First-principles data

1. La2GaSe in Cmcm, orthorhombic: DFT (PBEsol) bulk modulus K 63 GPa
2. K8Sr8PbSn7HCl38F in P1, triclinic: r2SCAN meta-GGA bulk modulus K 23 GPa
3. layered LiCrO2 in R-3m: r2SCAN meta-GGA bulk modulus K 138 GPa; vs experiment: bulk modulus 161 GPa (powder, 300 K, synchrotron X-ray diffraction in a diamond anvil cell with neon)
4. KNi2TiO3(AsO4) in R-3: r2SCAN+U bulk modulus K 97 GPa
5. TiMnSi in Pnma, orthorhombic: r2SCAN meta-GGA bulk modulus K 130 GPa
6. NaLaHf2S6 in C2/m, monoclinic: r2SCAN meta-GGA bulk modulus K 28 GPa
7. ScAlO3 in R3c: DFT-LDA bulk modulus K 201 GPa; vs experiment: ScAlO3 (orthorhombic perovskite, Pnma): bulk modulus 218 GPa (298 K)
8. CsAlTe2 in I4/mcm: r2SCAN+rVV10 bulk modulus K 21 GPa
9. Zr5Ge2Bi2 in Cmce, orthorhombic: r2SCAN meta-GGA bulk modulus K 105 GPa
10. Cr5B6 in Cmmm, orthorhombic: r2SCAN meta-GGA bulk modulus K 253 GPa
11. Tl2BaSiS4 in P21/c, monoclinic: r2SCAN+rVV10 bulk modulus K 27 GPa
12. LiGeSeS in P1, triclinic: r2SCAN+D4 bulk modulus K 25 GPa
13. hexagonal Pd2Ge: r2SCAN meta-GGA bulk modulus K 168 GPa
14. pyrochlore manganese pyroantimonate: r2SCAN+U bulk modulus K 174 GPa
15. KTlIn2Ta3WO12 in P-1, triclinic: r2SCAN meta-GGA bulk modulus K 146 GPa
16. Ni4GaN in Cmmm: r2SCAN meta-GGA bulk modulus K 199 GPa
17. CaSn2O3 in Pnma, orthorhombic: r2SCAN+rVV10 bulk modulus K 32 GPa
18. Pd9Te8 in Fm-3m, cubic: r2SCAN meta-GGA bulk modulus K 73 GPa
19. LiLa7Ni8O16(O2)8 in P1, triclinic: r2SCAN+U bulk modulus K 91 GPa
20. Sr2Mg3Se5 in C2/m, monoclinic: r2SCAN+rVV10 bulk modulus K 56 GPa
21. Ba7Sr6Hg(O2)14 in P-1: r2SCAN meta-GGA bulk modulus K 71 GPa
22. W2OsN in P-6m2: DFT (PBEsol) bulk modulus K 396 GPa
23. Cs3Rh2Se4 in C2/c, monoclinic: r2SCAN meta-GGA bulk modulus K 21 GPa
24. Ba3Cu2In2O5Se2 in I4/mmm, tetragonal: r2SCAN meta-GGA bulk modulus K 84 GPa
25. OsPd11Au4Sn16 in P-3m1, trigonal: r2SCAN meta-GGA bulk modulus K 114 GPa
26. Hf6C5As2 in P-3m1: r2SCAN+rVV10 bulk modulus K 204 GPa
27. La3Ru2Zn2P in I4/mmm, tetragonal: DFT (PBEsol) bulk modulus K 74 GPa
28. PdSiSe3 in C2/m: r2SCAN+rVV10 bulk modulus K 26 GPa
29. Hf6C5 in C2/m, monoclinic: r2SCAN meta-GGA bulk modulus K 209 GPa
30. FeNiSb6 in C2/m: r2SCAN meta-GGA bulk modulus K 88 GPa
31. Li3ScCl6 in P63/mcm, hexagonal: r2SCAN+rVV10 bulk modulus K 27 GPa
32. Ba2Zr6N9 in P-31m: DFT (PBEsol) bulk modulus K 158 GPa